{"compound": "MnO2", "space_group": "I4/m", "system": "spins alternating (001) planes", "method": "PBE+U", "net moment [μB per atom]": 0.00}
{"compound": "rhombohedral titanium carbide Ti4C3", "space_group": "R-3m, rhombohedral", "system": "biaxially strained by -1.5% in the (10-10) plane", "method": "GGA-PBEsol", "lattice constant a [Å]": 3.556, "lattice constant c [Å]": 23.86, "density [g/cm³]": 4.416, "mean distance to the nearest neighbour [Å]": 2.055, "shortest distance from C to its first shell of neighbours [Å]": 2.029, "longest distance from C to its first shell of neighbours [Å]": 2.247}
{"compound": "trigonal Cd2AsCl", "space_group": "P3m1, trigonal", "method": "GGA-PBE", "lattice constant a [Å]": 4.492, "lattice constant c [Å]": 7.044, "density [g/cm³]": 4.522, "mean distance to the nearest neighbour [Å]": 2.643, "shortest distance from As to its first shell of neighbours [Å]": 2.568, "longest distance from As to its first shell of neighbours [Å]": 2.604}
{"compound": "orthorhombic thallium tantalum oxide TlTaO3", "space_group": "Pbcm, orthorhombic", "method": "HSE", "calculated band gap [eV]": 4.12}
{"compound": "hexagonal molybdenum chromium sulfide MoCrS4", "space_group": "P-6m2, hexagonal", "method": "GW (G0W0 from PBE)", "calculated smallest direct gap [eV]": 1.429}
{"compound": "orthorhombic WO2F2 (tungsten difluoride dioxide)", "space_group": "Pmc21, orthorhombic", "system": "biaxially strained by -1% in the (100) plane", "method": "LDA", "volume [Å³ per atom]": 17.9}
{"compound": "WMoSe4", "space_group": "P-6m2", "method": "GW (G0W0 from PBE)", "remark": "doubtful", "calculated band gap [eV]": 1.25, "experiment": "Mo0.5W0.5Se2 (monolayer, P63/mmc): optical gap = 1.63 eV (monolayer, 12 K, photoluminescence)"}
{"compound": "trigonal HfSi3O8", "space_group": "P3, trigonal", "method": "GGA-PBEsol", "volume [Å³ per atom]": 18.5}
{"compound": "tetragonal Ca4PSbO", "space_group": "I4mm, tetragonal", "method": "PBE+D3(BJ)", "mean electron mass [electron masses]": 0.23}
{"compound": "cubic cesium yttrium bromide Cs3YBr6", "space_group": "Fm-3m, cubic", "method": "rSCAN", "calculated smallest direct gap [eV]": 4.599}
{"compound": "CsTl2FeF6", "space_group": "Fm-3m", "method": "PBE+U", "volume [Å³ per atom]": 21.4}
{"compound": "cubic sodium palladium fluoride Na2PdF6", "space_group": "Fm-3m, cubic", "method": "SevenNet-0+D3(BJ) (machine-learned potential)", "energy of formation [eV per atom]": -1.91}
{"compound": "monoclinic Au3In2Ag intermetallic", "space_group": "C2/m, monoclinic", "system": "P = 2 GPa", "method": "r²SCAN", "density of states within about 0.2 eV of the Fermi level [states/eV per atom]": 0.268}
{"compound": "L12 titanium trialuminide", "space_group": "Pm-3m, cubic", "method": "WC", "remark": "without LO-TO splitting", "top optical phonon [cm⁻¹]": 355}
{"compound": "orthorhombic niobium molybdenum carbide NbMoC2", "space_group": "Pmm2, orthorhombic", "system": "+1% biaxial strain in (001), no Poisson relaxation", "method": "CHGNet 0.3.0 (machine-learned potential)", "energy relative to the unstrained cell [meV/atom]": 3.335, "mean in-plane stress, positive in tension [GPa]": 5.402}
{"compound": "orthorhombic cobalt nickel boride CoNiB2", "space_group": "Amm2, orthorhombic", "system": "biaxially strained by +1.5% in the (001) plane", "method": "GGA-PBEsol", "remark": "doubtful", "strain normal to the (001) plane [%]": -1.114}
{"compound": "orthorhombic Fe2PtPd3Ni2 intermetallic", "space_group": "Amm2, orthorhombic", "system": "keeping the Fe2CoPd3Ni2 lattice", "method": "GGA-PBEsol", "mean distance to the nearest neighbour [Å]": 2.521, "mean distance from the Pt site to its 12 nearest neighbours [Å]": 2.625}
{"compound": "rhombohedral HfSiC2", "space_group": "R3m, rhombohedral", "system": "P = 9 GPa", "method": "PET-OMat-S+D3(BJ) (machine-learned potential)", "volume [Å³ per atom]": 12.4}
{"compound": "Mg3CdO4", "space_group": "Pm-3m", "method": "GGA-PBEsol", "volume [Å³ per atom]": 10.6}
{"compound": "orthorhombic Pb3CdSeTe3", "space_group": "Pmmm, orthorhombic", "system": "under uniaxial strain of -3.6% in the [010] direction, other dimensions fixed", "method": "LDA", "uniaxial stress, positive in tension [GPa]": -5.740}
{"compound": "tetragonal hafnium titanium vanadium nitride Hf2Ti2VN5", "space_group": "I4/mmm, tetragonal", "method": "GGA-PBEsol", "volume [Å³ per atom]": 10.1}
{"compound": "ZrSiC2", "space_group": "P3m1", "method": "PET-OMat-S (machine-learned potential)", "remark": "without LO-TO splitting", "top optical phonon [cm⁻¹]": 781}
{"compound": "BaPbLaPO6", "space_group": "F-43m", "system": "+3% biaxial strain in the (001) plane", "method": "GGA-PBE", "calculated band gap [eV]": 2.68}
{"compound": "tetragonal manganese iron tin nitride Mn3Fe3Sn2N2", "space_group": "P-4m2, tetragonal", "system": "biaxially strained by +1.6% in the (100) plane", "method": "PET-OMat-S (machine-learned potential)", "energy relative to the unstrained cell [meV/atom]": 3.588, "mean in-plane stress, positive in tension [GPa]": 2.971}